Calculated properties

r2SCAN gives Ni substituting for Zn in LaPt2Zn3 [P6/mmm] (1 in 18) (remark: doubtful) a substitution energy of 0.3 eV.
r2SCAN predicts that monoclinic As4 Hf1 Ni2 Pd2 Ti1 Zr1 [Pm] has a unit-cell parameter a of 6.449 Å, a unit-cell edge length b of 3.819 Å and a cell length c of 7.371 Å.
HSE06 predicts that an Au_{Th} (q = 0) center in monoclinic Au2 K2 Te4 Th1 [C2/m] (36-atom cell, from the pure elements) (remark: doubtful: it includes the strain energy of another functional's geometry) has an E_f of 6.5 eV.
PBEsol gives a Nb_{W} center in a sheet of ordered W₀.₅Mo₀.₅S₀.₅Se₁.₅ (1 in 6) a calculated width of the largest electronic gap close to EF of 1.570 eV and a calculated energy gap between occupied and unoccupied states of 0.000 eV.
PBEsol gives tetragonal Co1 Rh1 [P4/mmm] (remark: without LO-TO splitting) a highest Γ-point phonon frequency of 240 cm^-1.
AM05 predicts that In substituting for Ga in La3Ga4Cl [I4/mcm] (1 in 16) has a D(E) averaged from about 0.4 eV below to about 0.4 eV above EF of 0.418 states/eV per atom.
BEEF-vdW predicts that orthorhombic Gd1 Ge2 Pd2 [Fmmm] has a D(E) averaged from about 0.4 eV below to about 0.4 eV above EF of 0.851 states/eV per atom, a near-EF spin polarization of -40.71 % and a max. atomic spin moment ms of 6.762 Bohr magnetons.
r2SCAN predicts that cubic ordered Ba₀.₂₅Sr₀.₇₅Po [Pm3̄m] has an enthalpy of formation of -1.8 eV atom⁻¹.
r²SCAN+rVV10 gives a Si_{Sn} center in orthorhombic O4 Sn1 Sr2 [Cmce] (1 in 4) a calculated width of the largest electronic gap close to EF of 3.689 eV and a calculated energy gap between occupied and unoccupied states of 3.689 eV. As measured, undoped O4 Sn1 Sr2 (Cmce) has an optical gap of 4.6 eV (roughly, at an unstated temperature, by optical absorption).
LDA gives tetragonal Ir4 Ti4 Zr5(1 1 0) [I4/m] (7.5 Å film) an E_vac − EF of 3.1 eV.
r²SCAN+SOC predicts that a Cd_{Ti} center in C54 TiSi₂ [Fddd] (1 in 12) has a substitution energy of 4.3 eV.
HSE06+D3 predicts that monoclinic B7 N4 P3 [Cm] has a calculated minimum direct band gap of 1.494 eV.
rMS-RPBEl predicts that a Sr_{Ba} center in tetragonal Al4 Au1 Ba2 Ga3 [P4̄m2] (1 in 8) (remark: doubtful: it includes the strain energy of another functional's geometry) has a substitution energy of 0.0 eV.
r2SCAN predicts that an In_{P} (q = 0) center (site 2 of 3) in monoclinic ordered InP₀.₅Sb₀.₅ [Pm] (24-atom cell, from the pure elements) (remark: doubtful) has an E_f of 1.9 eV.
PET-OMat-S (machine-learned potential) gives orthorhombic Ir5 Ti6 W1 [Cmmm] a lowest Γ-point phonon frequency excluding acoustic modes (imaginary reported as negative) of 83.39 cm^-1.
HISS gives RbH2OF [Pnma] a calculated E_gap of 8.4 eV.
MACE-MPA-0 (machine-learned potential) predicts that tetragonal Ag2 Al1 B1 Se4(1 0 0) [I4̄] (8.6 Å film) has a surface energy per unit area of 0.6 J/m².
PBEsol predicts that the (010) surface of Sc3As2Se [Immm] (10.8 Å film) has an E_vac − EF of 3.7 eV.
r2SCAN predicts that V substituting for Al in Pt3Al [I4/mcm] (1 in 8) has a unit-cell parameter a of 5.490 Å, a cell length c of 7.819 Å, a doped-site bond distance d_avg, averaged over the 12 nearest neighbours of 2.729 Å and a change in average atomic volume of -0.172 %.
r²SCAN+D3(BJ) predicts that monoclinic P2 Pd1 S6 [C2] has a volume per atom of 21 Å³/atom.
PBEsol gives a Pt_{In} center in CuAu-ordered CuInS₂ (1 in 8) a calculated energy gap between occupied and unoccupied states of 0.000 eV.
HSE06 predicts that an As_{Sn} center (next to 1 Ge, 1 Si and 2 Sn) in triclinic Ge2 Si4 Sn1 [P1] (1 in 4) has a substitution energy of -0.1 eV.
r2SCAN predicts that P substituting for C in La5Pb3C [P63/mcm] (1 in 4) has a substitution energy of -3.2 eV.
PET-OMat-S (machine-learned potential) gives trigonal Ir1 Pd1 Rh1 [P3̄m1] a volume per atom of 15 Å³/atom.